crystal & space group & system & method & remark & result & experimental value \\
\hline
CaCdF$_{2}$Cl$_{2}$ & P2/m & - & rVV10 & - & electron effective mass 0.46 m_0 & - \\
PdNiO$_{2}$ & R-3m & (0001) biaxial strain, ε = +0.5% & PBEsol & - & lowest zone-center optical phonon frequency (negative if imaginary) 148.5 cm⁻¹ & - \\
trigonal As2EuMg2 & No. 164 & -1% isotropic strain within the (0001) plane & r2SCAN & - & total magnetic moment per atom 1.40 μ_B/atom & - \\
Cs$_{2}$AuCdI & P4/nmm & under 4 GPa pressure & rMS-RPBEl & - & V/N 37.0 Å3/atom & - \\
GaAl$_{2}$P$_{3}$ & P3m1 & under 8 GPa pressure & PBEsol & - & V/N 18.8 Å3/atom & - \\
ZnAl2S4 & P-42m & - & LDA+U & - & V/N 19.3 Å3/atom & ZnAl2S4 (Fd-3m): volume = 17.88 Å³/atom (diffraction) \\
Ba3Sr3S2Se4 & C2 & - & HISS & - & K$_{0}$ 45 GPa & - \\
Sn$_{4}$SSe$_{7}$ & P3m1 & - & rVV10 & - & K$_{0}$ 35 GPa & - \\
WNi$_{3}$ & I4/mmm & under 5 GPa pressure & HSE06 & - & average DOS within approximately ±0.2 eV of the Fermi level 0.492 states/eV per atom; average band velocity magnitude at E$_{F}$ 4.289 10⁵ m/s & - \\
Na2TlPS4 & I-42m & - & r2SCAN & - & V/N 24.9 Å3/atom & - \\
TiCuB & P-3m1 & - & MACE-MPA-0 (machine-learned potential) & - & V/N 11.5 Å3/atom & - \\
Hf$_{2}$VPt & P4/mmm & - & HSE06 & - & average DOS within approximately ±0.2 eV of the Fermi level 0.806 states/eV per atom; average band velocity magnitude at E$_{F}$ 4.657 10⁵ m/s & - \\
Pt4Al7Sn & P-43m & - & PET-OMAD-S (machine-learned potential) & - & Voigt–Reuss–Hill shear modulus 37.13 GPa; aggregate Young's modulus Y (VRH) 101.3 GPa; max. Γ phonon freq. (computed cell) 318.0 cm⁻¹; energy relative to the composition-weighted average of PtSn$_{2}$ and PtAl$_{2}$ in their Fm-3m forms 3.465 meV atom⁻¹; Hill-averaged Poisson ratio 0.364; polycrystalline longitudinal sound velocity 4.519 km s⁻¹ & - \\
xenotime-type gadolinium arsenate & - & - & PBEsol+U+SOC & - & largest atomic spin magnetic moment 6.809 μ_B; max. abs. orbital moment on a single atom 0.007 μ_B & - \\
Sr$_{2}$CdO$_{3}$ & Imm2 & (001) biaxial strain, ε = +0.8% & SevenNet-l3i5 (machine-learned potential) & without LO-TO splitting & highest optical phonon frequency at Γ 426 cm⁻¹ & - \\
Cd$_{4}$HgS$_{4}$Te & Imm2 & (001) biaxial strain, ε = -1% & Stillinger-Weber (force field) & - & V/N 26.2 Å3/atom & - \\
FeGa2Se4 & I-4 & - & PBEsol & - & V/N 23.3 Å3/atom & - \\
BaAl$_{2}$Te$_{4}$ & I422 & - & PET-OMAD-S (machine-learned potential) & - & V/N 34.0 Å3/atom & BaAl2Te4 (P4/nbm): volume = 34.77 Å³/atom (diffraction) \\
Pt3GeSi2 & C222 & - & r2SCAN & doubtful & K$_{0}$ 172 GPa & - \\
SnGeTe$_{2}$ & P4/mmm & - & revPBE0 & doubtful: the cell and its end members may not have kept one structure & energy relative to the composition-weighted average of SnTe and GeTe in their Fm-3m forms 32.37 meV atom⁻¹ & - \\
MgCdZn$_{4}$Se$_{2}$Te$_{4}$ & C222 & +2.4% shear deformation between [100] and [010] & PBEsol & without LO-TO splitting & highest optical phonon frequency at Γ 287 cm⁻¹ & - \\
PbO2 & Pnma & - & r2SCAN+rVV10 & - & V/N 13.1 Å3/atom & PbO2 (P42/mnm): volume = 13.88 Å³/atom (diffraction) \\
Sc$_{2}$AgC & R-3m & - & MACE-MPA-0 (machine-learned potential) & - & lowest zone-center optical phonon frequency (negative if imaginary) 69.01 cm⁻¹ & - \\
K$_{2}$MnCl$_{4}$Br$_{2}$ & I4/mmm & (001) biaxial strain, ε = -1.2% & r2SCAN+SOC & - & largest atomic spin magnetic moment 3.126 μ_B; max. abs. orbital moment on a single atom 0.003 μ_B & - \\